Calculated properties

GaAl$_{5}$AsP$_{5}$ in No. 25 was studied in HSE06, where its calculated maximum gap around the Fermi energy equals 2.180 eV and its calculated HOMO-LUMO energy gap ΔE$_{HL}$ equals 2.180 eV. Within PBE, Nb substituting for W in WO3 in P4/nmm (25% Nb) (remark: doubtful) is found to have a total magnetic moment per cell of 0.147 μ_B and a maximum spin magnetic moment on a single atom of 0.013 μ_B. A two-dimensional (2D) nanosheet of SiP was studied in PBEsol, where its avg. NN distance r$_{NN}$ equals 2.267 Å, its z$_{max}$ − z$_{min}$ of the atomic positions equals 4.739 Å and its average distance d$_{avg}$ from P to the 3 nearest atoms equals 2.275 Å. Bi$_{2}$Sb$_{2}$Se$_{3}$Te$_{3}$(010) in No. 8 (6.3 Å thick) was studied in PBEsol, where its electron affinity χ equals 4.43 eV. Sb substituting for Te (site 1 of 4) in MoTe4Br in P-1 (1 in 16) was studied in PBE+D3(BJ), where its substitution energy equals 0.73 eV. Within PBE, the (100) surface of La3Pb7 in Cmmm (7.1 Å film) (remark: doubtful) is found to have a density of states within about 0.2 eV of the Fermi energy of 0.692 states/eV per atom. Within PET-OMAD-S (machine-learned potential), ScInN$_{2}$ in No. 156 is found to have a Voigt–Reuss–Hill shear modulus of 33.95 GPa, a Hill Young's modulus E$_{H}$ of 91.71 GPa, a second-order elastic constant C$_{11}$ of 223.6 GPa, a second-order elastic constant C$_{12}$ of 130.5 GPa, a second-order elastic constant C$_{13}$ of 113.1 GPa and a second-order elastic constant C$_{33}$ of 86.12 GPa. GaAlP$_{2}$(11-20) in No. 156 (3.8 Å thick) was studied in TPSS, where its E$_{vac}$ − E$_{VBM}$ equals 5.92 eV. Within r2SCAN+rVV10, Mn replacing Hg (next to 3 S and 1 Te) in Hg$_{3}$S$_{2}$Te in No. 156 (substituted fraction x = 1/12) is found to have a substitution energy of -1.40 eV. AgBiCrMoO$_{8}$ in No. 82 was studied in MACE-MPA-0 (machine-learned potential), where its average volume per atom equals 13.7 Å³/atom. As measured, Si (Fd-3m) has a band gap of 1.12 eV (diamond cubic, 300 K, absorptance spectroscopy with Tauc analysis). Within PBE0, diamond cubic Si in Fd-3m is found to have a calculated energy band gap of 1.94 eV. Within PBEsol, F replacing O (site 3 of 8) in Mg$_{5}$Zn$_{3}$O$_{8}$ in No. 160 (x_F = 12.5%) is found to have a calculated HOMO-LUMO energy gap ΔE$_{HL}$ of 0.000 eV. Sc$_{2}$Ni$_{2}$Sn(100) in No. 127 (7.1 Å thick) was studied in PBE, where its density of states within about 0.2 eV of the Fermi energy equals 0.730 states/eV per atom. A neutral vacancy on the Hf sublattice in HfZrO$_{4}$ in No. 11 (supercell of 24 atoms) was studied in PBE, where its average nearest-neighbor outward relaxation at the defect site equals 0.205 Å and its maximum host-atom displacement Δr$_{max}$ equals 0.480 Å. Within PET-MAD-S 1.6 (machine-learned potential), NaKCl$_{2}$ in No. 63 is found to have a heat of formation of -2.01 eV atom⁻¹. WMoAl$_{10}$ in No. 149 was studied in r²SCAN, where its a-axis lattice constant equals 4.867 Å and its lattice constant c equals 8.824 Å. A two-dimensional (2D) nanosheet of HgSO$_{4}$ in No. 31 (1 ML) was studied in PBE+D3(BJ), where its E$_{vac}$ − E$_{VBM}$ equals 7.37 eV. SrPbSiGeO$_{6}$ in No. 47 was studied in MACE-MPA-0 (machine-learned potential), where its incompressibility equals 161 GPa. Within LDA, r-BN is found to have a reciprocal of the direction-averaged inverse hole effective mass of 0.888 m_0. CsKSe(110) in No. 216 (8.5 Å thick) was studied in PBEsol, where its specific surface energy equals 0.20 J m⁻². Experimentally, CaCd2As2 (P-3m1) has a volume of 23.99 Å³/atom (diffraction). CaCd$_{2}$As$_{2}$ in No. 164 was studied in PBE, where its average volume per atom equals 24.8 Å³/atom. Within HSE06@PBE, a neutral vacancy on the Se sublattice (site 2 of 2) in Cd$_{2}$ZnS$_{2}$Se in No. 156 (supercell of 36 atoms) is found to have a calculated HOMO-LUMO energy gap ΔE$_{HL}$ of 1.904 eV. In experiments on La2Hf2O7 (pyrochlore, Fd-3m), the optical gap is 5.55 eV (film, indirect, annealed at 950 C, transmittance Tauc plot). Within HSE06, pyrochlore La$_{2}$Hf$_{2}$O$_{7}$ in No. 227 is found to have a calculated energy band gap of 6.04 eV. Within PBEsol, SnSi$_{2}$O$_{6}$ in No. 21 is found to have an average volume per atom of 16.2 Å³/atom. zircon-type ZrSiO$_{4}$(110) (7.1 Å thick) was studied in PBE, where its E$_{vac}$ − E$_{VBM}$ equals 7.76 eV. Within PBE, In replacing Sn in Au$_{5}$Sn in No. 155 (substituted fraction x = 1/4) is found to have a density of states within about 0.4 eV of the Fermi energy of 0.294 states/eV per atom. Within PBEsol, a neutral vacancy on the Pb sublattice in PbTe in No. 139 (biaxial ε$_{∥}$ = +1% on (001), 32 atoms/cell) (remark: doubtful) is found to have a total magnetic moment per cell of 0.449 μ_B and a maximum spin magnetic moment on a single atom of 0.041 μ_B. In the lab, Zn0.75Mg0.25S (alloy, P63mc) shows a band gap of 3.95 eV (film, 300 K, optical transmission). Within mBJ, MgZn$_{3}$S$_{4}$ in No. 156 is found to have a calculated maximum gap around the Fermi energy of 3.791 eV and a calculated HOMO-LUMO energy gap ΔE$_{HL}$ of 3.791 eV. A two-dimensional (2D) nanosheet of TlF-I (1 ML) was studied in HSE06@PBE, where its electron affinity χ equals 2.02 eV. Within r²SCAN, a neutral S vacancy (site 2 of 3) in Hg5S3Te2 in Cm (30-atom cell, from the pure elements) is found to have an E$_{f}$ of 1.09 eV. Hg$_{5}$S$_{4}$Se(100) in No. 119 (6.3 Å thick) was studied in PBEsol, where its electron affinity χ equals 4.70 eV. A neutral Sb vacancy in SrCuSb in P63/mmc (24-atom cell) was studied in PBEsol, where its density of states within about 0.4 eV of the Fermi energy equals 0.309 states/eV per atom.